We ran GGA-PBEsol on KNaCuAs (Ama2) and found that its E_f is -0.3 eV per atom. When MgLaAuGe2 (I-4m2) is calculated with r²SCAN-L, the average DOS within approximately ±0.2 eV of the Fermi level is 0.517 states/eV per atom. When BaTiAs2O8 (C2/m) is calculated with AM05, the calculated smallest direct gap is 2.654 eV. When BeGeN2 (I-42d) is calculated with DFT-LDA, the calculated smallest direct gap is 3.181 eV. When BeGeN2 (Pmc21) is measured, the band gap is 4.9 eV (powder, diffuse reflectance). We ran r²SCAN+SOC on HfCuSi2 (P4/nmm) (-2.4% biaxial strain in the (001) plane) and found that its average DOS within approximately ±0.2 eV of the Fermi level is 0.325 states/eV per atom, its E_strain is 14.42 meV atom⁻¹ and its half-trace of the in-plane stress tensor (compression negative) is -6.735 GPa. We ran TPSSh on Mg2Zn3Se4Te (Imm2) (at 6 GPa) and found that its calculated smallest direct gap is 2.456 eV. We ran GAM on AlHBr (Immm) (remark: doubtful: it relaxed to a cell whose proportions differ from the given one's by over 8%) and found that its E_f is 0.2 eV per atom. We ran GGA-PBEsol on MnP-type PtSi (+3% biaxial strain in the (100) plane, other dimensions held) and found that its calculated band-gap energy is 0.0 eV. Experimentally, unstrained PtSi (B31, Pnma) has a band gap of 0 eV (a metal, no gap). When Ta3Mn3Ir3Al2Tl (Imm2) is calculated with r²SCAN (remark: doubtful), the average electron effective mass is 0.35 m0. We ran HSE on BaSrCa3Te5 (Cm) and found that its calculated smallest direct gap is 2.746 eV. When V3Mo2 (R-3m) (-1.5% uniaxial strain along [0001]) is calculated with HSE, the average DOS within approximately ±0.2 eV of the Fermi level is 0.589 states/eV per atom, the E_strain is 1.842 meV atom⁻¹ and the tension-positive uniaxial stress is -2.552 GPa. We ran MACE-MPA-0+D3(BJ) (machine-learned potential) on RbNa2P (Fm-3m) and found that its average volume per atom is 23 Å3/atom. We ran DFT-LDA on InAlP2 (P-4m2) (+3% biaxial strain in the (100) plane) and found that its average volume per atom is 23 Å3/atom. When Sc2TlO4F (C2/m) is calculated with GGA-PBEsol, the average volume per atom is 11 Å3/atom. When HfV2Al4 (I4/mmm) is calculated with PET-OMAD-S (machine-learned potential), the E_f is -0.3 eV per atom. When FrInTe2 (P63/mmc) (on the lattice of FrLuTe2) is calculated with HSE, the average nearest-neighbor distance is 3.254 Å and the average In-site bond length (6 nearest neighbors) is 3.039 Å. We ran GGA-PBEsol on cubic Cu3N (+1.5% biaxial strain in the (001) plane) and found that its E_strain is 5.551 meV atom⁻¹ and its half-trace of the in-plane stress tensor (compression negative) is 4.305 GPa. When AuCd2AlSe4 (I-42m) (on the lattice of AgCd2AlSe4) is calculated with N12, the calculated smallest direct gap is 0.288 eV. When Mg2Zn3S4Se (Imm2) is calculated with GGA-PBEsol, the lowest optical-branch frequency at the BZ center (negative for an imaginary mode) is 47.48 1/cm, the mean electronic dielectric constant ε∞ is 5.435 and the static refractive index n(0) averaged over directions is 2.331. We ran HISS on LiMgCuSn (F-43m) and found that its average DOS within approximately ±0.2 eV of the Fermi level is 0.131 states/eV per atom, its Hill shear modulus is 35.09 GPa, its E_VRH is 88.27 GPa, its elastic modulus C11 is 80.46 GPa, its elastic modulus C12 is 50.87 GPa and its elastic modulus C44 is 61.76 GPa. When BAl2N3 (Cc) (+2% biaxial strain in the (100) plane) is calculated with PET-MAD-S 1.6 (machine-learned potential), the E_strain is 11.98 meV atom⁻¹ and the half-trace of the in-plane stress tensor (compression negative) is 10.54 GPa. We ran HSE on Na2SbO3F (I4mm) and found that its calculated smallest direct gap is 3.745 eV. When RuRh4Ti5 (P4/mmm) is calculated with r²SCAN, the average DOS within approximately ±0.2 eV of the Fermi level is 1.096 states/eV per atom. When PtTiCuAl (P42/mmc) is calculated with GGA-PBEsol (remark: without LO-TO splitting), the highest-frequency Γ mode without LO–TO splitting is 366 1/cm.